{"formula": "monoclinic CeSeBr", "sg": "P21/c", "xc": "r²SCAN+rVV10", "net spin moment [μB per atom]": 0.3}
{"formula": "tetragonal Cs2MnSnO4", "sg": "I-4", "xc": "r²SCAN+U", "net spin moment [μB per atom]": 0.0}
{"formula": "C15 NpOs2", "xc": "r2SCAN", "net spin moment [μB per atom]": 1.0, "experimental value": "saturation moment per atom 0.1467 μB (bulk magnetization)"}
{"formula": "cubic MgPuF6", "sg": "Fm-3m", "xc": "r2SCAN", "net spin moment [μB per atom]": 0.5}
{"formula": "trigonal RbMo(SO4)2", "sg": "P-3", "xc": "r²SCAN+U", "net spin moment [μB per atom]": 0.2}
{"formula": "monoclinic LaYMn2Si2C", "sg": "Cm", "xc": "r2SCAN", "net spin moment [μB per atom]": 0.0}
{"formula": "monoclinic Ti7Zn3", "sg": "C2/m", "xc": "r2SCAN", "net spin moment [μB per atom]": 0.0}
{"formula": "monoclinic Bi2Pd3O8", "sg": "C2/m", "xc": "r2SCAN", "net spin moment [μB per atom]": 0.0}
{"formula": "tetragonal TaNi9In2", "sg": "P4/mmm", "xc": "r2SCAN", "net spin moment [μB per atom]": 0.1}
{"formula": "orthorhombic Ni7Pt5", "sg": "C222", "xc": "r2SCAN", "net spin moment [μB per atom]": 0.6}
{"formula": "cubic CoNiCuAl", "sg": "F-43m", "xc": "r2SCAN", "net spin moment [μB per atom]": 0.0}
{"formula": "Sr7CaMn2Fe6O24", "sg": "Amm2", "xc": "r²SCAN+U", "net spin moment [μB per atom]": 0.8}
{"formula": "monoclinic Na2Mn(SO4)2", "sg": "C2/c", "xc": "r²SCAN+U", "net spin moment [μB per atom]": 0.0}
{"formula": "V2MnPd6", "sg": "C2/m", "xc": "r2SCAN", "net spin moment [μB per atom]": 0.0}
{"formula": "La4Cu", "sg": "I4/m", "xc": "r2SCAN", "net spin moment [μB per atom]": 0.0}
{"formula": "orthorhombic Sc2Co2Al", "sg": "Cmmm", "xc": "r2SCAN", "net spin moment [μB per atom]": 0.3}